DFT results

When a nanosheet of RuCrCl6 is calculated with DFT (PBEsol), the nearest-neighbor distance averaged over all atoms is 2.327 angstrom, the z_max − z_min of the atomic positions is 2.657 angstrom, the lattice parameter along the a axis is 5.909 angstrom and the mean Ru-site bond distance (CN = 6) is 2.336 angstrom.
We ran SevenNet-0 (machine-learned potential) on GePbCSn in P3m1 and found that its heat of formation is 0.63 eV per atom.
When monoclinic PdReS4 in P2/m is calculated with DFT (LDA), the heat of formation is -0.46 eV per atom.
In the lab, Li3CuO3 (phase not stated) shows a band gap of 0.88 eV (298 K, n-type). When Li3CuO3 in P42/mnm (-1.5% biaxial strain in the (001) plane) is calculated with DFT (LDA), the calculated band gap is 0.97 eV.
When hexagonal VSeTe in P-6m2 (P-6m2 ordered phase, 5% dissimilar pairs) is calculated with PBE+D3(BJ), the density is 6.600 g cm⁻³, the nearest-neighbor distance averaged over all atoms is 2.566 angstrom, the lattice parameter along the a axis is 3.409 angstrom and the cell length c is 25.75 angstrom.
When rhombohedral In2GaAlO6 in R3 (under biaxial strain of -1.5% in the (0001) plane) is calculated with DFT (PBEsol), the strain energy is 6.790 meV/atom and the avg. in-plane stress (+ = tension) is -6.641 GPa.
We ran DFT (PBE) on rhombohedral Pb3HgTe4 in R-3m and found that its density is 8.192 g cm⁻³, its nearest-neighbor distance averaged over all atoms is 3.215 angstrom, its lattice parameter along the a axis is 4.586 angstrom, its cell length c is 44.49 angstrom and its mean Te-site bond distance (CN = 6) is 3.233 angstrom.
When rhombohedral LiSnTeSe in R3m is calculated with PBE+D3(BJ), the density of electronic states g(E) within roughly 0.2 eV on either side of the Fermi level is 0.330 states/eV per atom and the average vF is 6.068 10⁵ m/s.
Experimentally, LaH2 (Fm-3m) has a volume of 15.09 Å³/atom (diffraction). When LaH2 in P42/mnm is calculated with PBE+D4, the cell volume per atom is 15.9 Å^3/atom.
When a nanosheet of ordered Cd0.5Zn0.5Br2 is calculated with hybrid DFT (HSE06), the IP is 7.99 eV.
We ran DFT (r2SCAN) on cubic Nb4AlTe8 in F-43m (under biaxial strain of +3% in the (111) plane) and found that its calculated band gap is 0.00 eV.
Experimentally, unstrained BaO2 (I4/mmm) has a volume of 16.52 Å³/atom (diffraction). When tetragonal BaO2 in I4/mmm (under biaxial strain of -1.6% in the (100) plane) is calculated with DFT (PBE), the cell volume per atom is 17.3 Å^3/atom.
When rhombohedral La4Zr3O12 in R-3 (+1.6% biaxial (10-10) strain at constant perpendicular cell length) is calculated with DFT (PBE), the nearest-neighbor distance averaged over all atoms is 2.172 angstrom, the shortest O–X distance (X in the first shell) is 2.080 angstrom and the distance from O to its farthest first-shell neighbor is 2.457 angstrom.
When orthorhombic ordered W0.75Mo0.25 in Cmmm is calculated with DFT (PBEsol), the lattice parameter along the a axis is 3.145 angstrom, the lattice parameter b is 4.454 angstrom, the cell length c is 8.927 angstrom, the density is 17.20 g cm⁻³ and the nearest-neighbor distance averaged over all atoms is 2.725 angstrom.
We ran PW91 on orthorhombic SrPbBi4O8 in Amm2 (remark: doubtful: it includes the strain energy of another functional's geometry) and found that its heat of formation is -1.36 eV per atom.
When tetragonal ordered CeTe0.5S0.5 in P4/mmm (under biaxial strain of -1% in the (100) plane) is calculated with DFT (PBEsol) (remark: doubtful), the net spin moment is 0.30 μB per atom.